Simulation summary

| crystal | symmetry | case | method | remark | result | measured |
|---|---|---|---|---|---|---|
| As2PbSn4 | #1 | - | GGA-PBEsol | - | crystallographic density D_x 6.634 g/cm^3; average nearest-neighbour interatomic distance 2.756 Å; a 7.068 Å; unit cell dimension b 7.507 Å; unit-cell parameter c 8.299 Å; average distance from the Pb site to its 4 nearest neighbors 3.126 Å | - |
| AlTi4 | #139 | - | vdW-DF2 | - | electronic DOS in a window of about ±0.2 eV centered on the Fermi energy 1.351 states/eV per atom | - |
| FeMnSb2O8 | Cmmm | - | r²SCAN | - | mean atomic volume 11.2 Å³ per atom | - |
| UO3 | Pm-3m | - | LDA+U | - | mean atomic volume 17.4 Å³ per atom | volume = 17.82 Å³/atom (diffraction) |
| Mg2Pt9Au | P4/mmm | - | HSE | - | bulk modulus B_0 216 GPa | - |
| HgMg2SSe3Zn | #6 | at 4 GPa | GGA-PBEsol | - | conduction-band effective mass 0.11 m0 | - |
| MnSn6 | Cmcm | at 3 GPa | GGA-PBEsol | - | mean atomic volume 23.0 Å³ per atom | - |
| CdHg2SeTe2 | #156 | in the Hg2ZnSeTe2 lattice | r²SCAN | - | computed electronic band gap 0.00 eV | - |
| HLaSe | #187 | - | HSE | - | computed electronic band gap 2.68 eV | - |
| HfPtSi | #189 | - | GGA-PBEsol | - | mean atomic volume 15.8 Å³ per atom | HfPtSi (Pnma): volume = 15.91 Å³/atom (diffraction) |
| Rb2TlTb3S6 | C2/m | at 1 GPa | GGA-PBEsol | - | maximum spin magnetic moment on a single atom 5.861 μB | - |
| Ag3CoNi2Pt6 | #6 | - | HSE | - | electronic DOS in a window of about ±0.4 eV centered on the Fermi energy 0.352 states/eV per atom; near-E_F spin polarization -19.25 %; maximum spin magnetic moment on a single atom 2.502 μB | - |
| Al5Cu2 | #139 | -2.25% biaxial strain parallel to (100), zero out-of-plane strain | GGA-PBEsol | - | electronic DOS in a window of about ±0.2 eV centered on the Fermi energy 0.357 states/eV per atom; energy relative to the unstrained structure 11.61 meV/atom; direction-averaged in-plane stress σ_ip (positive for tension) -5.645 GPa | - |
| La2SiO2 | I4/mmm | - | r²SCAN | - | electronic DOS in a window of about ±0.2 eV centered on the Fermi energy 0.755 states/eV per atom | - |
| HfLaP2 | #166 | - | GGA-PBEsol | without LO-TO splitting | highest phonon wavenumber at q = 0 (without LO–TO splitting) 337 1/cm | - |
| CoIrMgSn | #216 | biaxial ε_∥ = +1.5%, (110) plane | PBEsol+SOC | - | computed electronic band gap 0.00 eV | - |
| CGeSi | #46 | at 3 GPa | SOGGA | - | mean atomic volume 12.8 Å³ per atom | - |
| PbSiP2 | P3m1 | -1.5% biaxial strain in the (0001) plane | rev-vdW-DF2 | - | strain perpendicular to the (0001) plane 0.409 % | - |
| PdTe5 | #12 | - | GGA-PBEsol | - | electronic DOS in a window of about ±0.2 eV centered on the Fermi energy 0.283 states/eV per atom | - |
| GeO8SnSr4 | #65 | - | HSE06+BSE | - | index of refraction at 589 nm (excitons included) 2.032 | - |
| Br4MnRb2 | #139 | - | HSE06+BSE | not the ground state | lowest direct exciton binding energy 1.399 eV; lowest dipole-allowed exciton energy 3.935 eV; index of refraction at 589 nm (excitons included) 1.808 | - |
| MgAuSn2 | Cmcm | - | GGA-PBEsol | - | E_f -0.21 eV per atom | - |
| AsKNaRb | #186 | - | r²SCAN | - | elastic tensor component C13 9.09 GPa; elastic tensor component C33 22.92 GPa; elastic tensor component C44 9.15 GPa; ν (Hill average) 0.242; polycrystalline longitudinal sound velocity 3.316 km s⁻¹; aggregate shear-wave velocity V_S 1.933 km s⁻¹ | - |
| WGe4C5 | R3m | - | PET-OMAD-S (machine-learned potential) | - | minimum optical phonon frequency ω_min at the Γ point (imaginary modes negative) 61.92 1/cm | - |